DFT results

r2SCAN+rVV10 predicts that beta-GeSe2 (No. 14) has a shear elastic modulus of 10 GPa and a Young's modulus (Y) of 24 GPa. When GeSe2 (amorphous) is measured, the shear modulus is 10 GPa and the Young's modulus is 27.5 GPa.
HSE predicts that langasite-type La3Ga5ZrO14 has a heat of formation of -2.74 eV atom⁻¹.
r²SCAN gives Nb4InC2 (No. 63) a heat of formation of -0.40 eV atom⁻¹.
r²SCAN predicts that LaPrAl (P63/mmc) has a volume of 30.3 A^3/atom.
r2SCAN+rVV10 predicts that Gd(SH)S (No. 14) has a magnetization M of 0.00 μ_B/atom.
r²SCAN gives Zr2CdIn (No. 65) a volume of 21.6 A^3/atom.
r²SCAN gives the V_Mg⁰ defect in chalcopyrite MgSiAs2 (No. 122) (magnesium chemical potential at its upper limit) a ΔE_f of 3.64 eV.
r²SCAN predicts that Sc4As3S (No. 65) has a crystal elongation from the Wulff construction of 1.06, a flatness of the Wulff polyhedron of 1.001, a proportion of the equilibrium particle surface occupied by the dominant facet type of 68 %, a weighted surface energy of the Wulff shape of 0.70 J m⁻², an energy of formation for a particle 5 nanometres in size of -1.621 eV atom⁻¹ and a degree of sphericity of the equilibrium crystal habit of 0.81.
r²SCAN predicts that HoTiGe (No. 129) (spin polarization neglected) has a volume of 20.6 A^3/atom. When HoTiGe (P4/nmm) is measured, the volume is 20.30 Å³/atom (diffraction).
r2SCAN+rVV10 predicts that Hg2Cd2ZnSe5 (No. 119) has a magnetization M of 0.00 μ_B/atom.
r²SCAN gives weberite-type La3TaO7(101) surface (No. 63) a valence band maximum below the vacuum level of 5.89 eV.
HSE06+D3 predicts that cubic ZnS has a calculated smallest direct gap of 3.46 eV, a calculated density of 4.20 g/cc and an E_hull (compound itself excluded from the hull) of -541 meV per atom. Experiment gives it a band gap of 3.6 eV (sphalerite) and a density of 4.09 g/cm³ (α, cubic, 293 K).
the study of adsorption in HSE06+D4 (starting from r2SCAN's structures) gives SrInAlTe4(100) surface (No. 125) (remark: at this coverage) a hydrogen adsorption energy E_ads at the HSE06-D4 level of 1.25 eV.
r²SCAN gives Co2NbGa(110) surface (No. 225) (remark: on (110), next to Co and Nb) a r2SCAN N2* dissociation barrier of 1.21 eV, a dissociative chemisorption energy of N2 with fragments on neighbouring sites at the r²SCAN level of -4.14 eV and a r2SCAN transition-state energy for N2 dissociation of -0.301 eV.
HSE predicts that Ca3(TeO3)2Br2 (C2/m) has a calculated smallest direct gap of 4.67 eV.
r²SCAN predicts that a (103) slab of tetragonal chalcocite (Cu2S) has a surface energy per unit area of 0.46 J m⁻².